Simulation summary

DFT-PBEsol predicts that Al<sub>2</sub>CoLa (Cmmm) (+1% biaxial strain in the (001) plane) has a cell volume per atom of 19.9 Å3/atom.

DFT-r2SCAN predicts that V<sub>3</sub>MoSe<sub>8</sub> (C2/m) (-2.4% biaxial strain in the (001) plane) has a density of electronic states g(E) within roughly 0.4 eV on either side of the Fermi level of 0.412 states/eV per atom, a spin polarization ratio near the Fermi energy of -0.30 % and a largest local spin magnetic moment μ<sub>spin</sub> of 1.511 Bohr magnetons.

DFT-PBE predicts that GeSi<sub>3</sub>O<sub>8</sub> (Cmmm) (-3% biaxial strain in the (010) plane) (remark: without LO-TO splitting) has an ω<sub>max</sub>(Γ) of 949 cm⁻¹.

PBE+D3(BJ) gives AlB<sub>7</sub>N<sub>6</sub>P<sub>2</sub> (Cm) a cell volume per atom of 10.8 Å3/atom.

revPBE predicts that Heusler SnRh<sub>2</sub>Cu (Fm-3m) has a density of electronic states g(E) within roughly 0.2 eV on either side of the Fermi level of 0.402 states/eV per atom and a mean Fermi speed of 5.060 10⁵ m/s.

AM05 gives PtNiSi2 (Pmn21) (+1% uniaxial strain along [010], other dimensions held) a density of electronic states g(E) within roughly 0.2 eV on either side of the Fermi level of 0.263 states/eV per atom.

DFT (LDA) gives tungsten(IV) sulfide (P6<sub>3</sub>/mmc) (+2.4% biaxial strain in the (0001) plane) an elastic strain energy of 17.69 meV atom⁻¹ and a mean biaxial stress (tension positive) of 6.986 GPa.

r²SCAN+rVV10 predicts that Mn<sub>2</sub>P<sub>2</sub>S<sub>3</sub>Se<sub>3</sub> (R3) (+1% biaxial strain in the (0001) plane) has a strain perpendicular to the (0001) plane of -0.485 %.

DFT (LDA) predicts that RuCoB (Fmmm) (on the lattice of FeCoB) has a net spin moment of 0.27 Bohr magnetons per atom.

DFT-r2SCAN predicts that TaZrGe2 (#25) (-1.6% [010] uniaxial strain) has a density of electronic states g(E) within roughly 0.2 eV on either side of the Fermi level of 0.438 states/eV per atom.

DFT-r2SCAN gives TiSc<sub>2</sub>SrO<sub>6</sub> (P4/mmm) an E<sub>form</sub> of -2.77 eV per atom.

DFT (LDA) gives MgZnO2 (Cm) (remark: doubtful: it includes the strain energy of another functional's geometry) an E<sub>form</sub> of -2.17 eV per atom.

DFT-r2SCAN gives Ge<sub>3</sub>HfSn<sub>2</sub>S<sub>9</sub> (Cmmm) (remark: doubtful) a density of electronic states g(E) within roughly 0.4 eV on either side of the Fermi level of 0.282 states/eV per atom.

PET-OMAD-S (machine-learned potential) gives Al3GaP4 (P-43m) a B<sub>0</sub> of 82 GPa.

rev-vdW-DF2 gives SbBN<sub>2</sub> (P-3m1) (remark: without LO-TO splitting) an ω<sub>max</sub>(Γ) of 734 cm⁻¹.

DFT-PBEsol gives GeSiO<sub>4</sub> (C222<sub>1</sub>) (-1% biaxial strain in the (010) plane) (remark: without LO-TO splitting) an ω<sub>max</sub>(Γ) of 1086 cm⁻¹.

DFT-r2SCAN gives Zr2N2O (I4/mmm) a lowest ω<sub>opt</sub>(Γ) (< 0 if imaginary) of 168.2 cm⁻¹.

DFT (LDA) gives LiLaSb2O7 (I-4m2) (-3% biaxial strain in the (001) plane) a lattice constant a of 3.758 Å, a c-axis length of 20.26 Å, a D<sub>calc</sub> of 5.820 g cm⁻³, an average distance from each atom to its closest neighbor of 2.023 Å, a shortest La–X distance (X in the first shell) of 2.568 Å and a largest La–ligand distance in the first coordination shell of 2.657 Å.

GFN1-xTB (tight binding) predicts that Ge<sub>3</sub>C (Cm) has a Hill-averaged shear modulus G<sub>H</sub> of 40.03 GPa and a VRH Young's modulus of 105.0 GPa.

DFT-PBE gives Cs2AgScF6 (Fm-3m) a Hill-averaged Poisson ratio of 0.347, a longitudinal sound velocity v<sub>l</sub> (polycrystalline) of 3.656 km s⁻¹, a polycrystalline transverse sound velocity of 1.768 km s⁻¹ and a Θ<sub>D</sub> (elastic) of 222.1 K.

DFT (LDA) gives PbFCl-type bismuth(III) oxybromide a calculated minimum direct energy gap of 2.187 eV. In the lab, it shows a smallest direct gap of 3.0 eV (293 K, optical absorption).

SCAN gives RuCo (Pm-3m) (remark: doubtful; without LO-TO splitting) an ω<sub>max</sub>(Γ) of 218 cm⁻¹.

PET-OMat-S (machine-learned potential) gives TiHf<sub>4</sub>B<sub>5</sub> (Immm) an E<sub>form</sub> of -0.39 eV per atom.

HSE06@PBE predicts that orthorhombic-I hafnium(IV) oxide (+0.8% biaxial strain in the (001) plane) has a calculated minimum direct energy gap of 5.854 eV. In experiments on unstrained HfO2 (monoclinic, P21/c), the smallest direct gap is 5.61 eV (powder, 300 K, diffuse reflectance).

PBEsol0 gives Si<sub>3</sub>H (P-3m1) (+2% biaxial strain in the (0001) plane) a calculated minimum direct energy gap of 2.484 eV.

DFT-PBEsol gives Mo<sub>5</sub>W<sub>3</sub> (C2/m) a density of electronic states g(E) within roughly 0.2 eV on either side of the Fermi level of 0.520 states/eV per atom.

PET-MAD-S 1.6 (machine-learned potential) gives α-dilithium oxide (+2% biaxial strain in the (111) plane) (remark: without LO-TO splitting) an ω<sub>max</sub>(Γ) of 551 cm⁻¹. Experimentally, unstrained Li2O (antifluorite, Fm-3m) has a highest zone-centre phonon of 520 cm⁻¹ (powder, Raman spectroscopy).

DFT-r2SCAN predicts that Ga<sub>2</sub>InP<sub>2</sub>Sb (P3m1) has a cell volume per atom of 24.8 Å3/atom.

DFT (LDA) gives bismuth arsenide (R3m) (on the lattice of SbAs) a density of electronic states g(E) within roughly 0.2 eV on either side of the Fermi level of 0.059 states/eV per atom.

bond-order (force field) predicts that CdZnTe2 (P3m1) (-1% uniaxial strain along [11-20]) has a lowest ω<sub>opt</sub>(Γ) (< 0 if imaginary) of 61.70 cm⁻¹.

WC predicts that a sheet of ZrSnS2Se2 (+2.4% biaxial strain in its plane) has a calculated band gap of 0.00 eV.

DFT-r2SCAN predicts that Cr2V3O9 (Cc) has a largest local spin magnetic moment μ<sub>spin</sub> of 3.640 Bohr magnetons.